First-principles data

SrRuO<sub>3</sub> (I4/mcm, no. 140), biaxially strained by -3% in the (001) plane by GGA-PBEsol (remark: doubtful) => V/N 11.5 A^3/atom; vs experiment: unstrained SrRuO3 (Pnma): volume = 12.08 Å³/atom (diffraction)
MgZnSe<sub>2</sub> (R3m, no. 160), external pressure of 4.5 GPa by PBE0@PBE => theoretical minimum vertical band gap 3.657 eV
SrMgNi4O8 (I-4m2), spins alternating (100) planes by PBEsol+U => total magnetic moment per atom 0.00 μ_B/atom
cubic perovskite RbMnF<sub>3</sub> by PBE+U => bulk elastic modulus 64 GPa; vs experiment: bulk modulus = 67.5 GPa (single crystal, 300 K, from measured elastic constants, sound velocity)
Sr2MgB2O6 (C2/m), +1.5% biaxial strain in the (010) plane, other dimensions held by GGA-PBE => electron effective mass m* 0.46 m_0
Sc<sub>2</sub>O<sub>2</sub>Te (I4/mmm, no. 139) by rSCAN => electron effective mass m* 1.46 m_0
Cs<sub>5</sub>Cl<sub>4</sub>I (P4/mmm, no. 123) by PBE0@PBE => theoretical E<sub>gap</sub> 5.79 eV
GaTe, sheet by LDA => conduction band minimum below the vacuum level 3.96 eV
ScCo<sub>3</sub>B<sub>2</sub> (P6/mmm, no. 191), biaxially strained by +1.5% in the (11-20) plane by GGA-PBE => V/N 10.4 A^3/atom; vs experiment: unstrained ScCo3B2 (P6/mmm): volume = 10.23 Å³/atom (diffraction)
LuInAsCl, nanosheet by GGA-PBEsol (remark: doubtful) => conduction band minimum below the vacuum level 3.30 eV
TaTi<sub>3</sub>Si<sub>4</sub> (Pmmm, no. 47), biaxially strained by -0.8% in the (001) plane by LDA => V/N 14.1 A^3/atom
CaZn<sub>2</sub>P<sub>2</sub> (P-3m1, no. 164), biaxially strained by +1.5% in the (11-20) plane by GGA-PBEsol => lowest q = 0 optical phonon frequency ν<sub>opt</sub> (minus sign if imaginary) 86.95 1/cm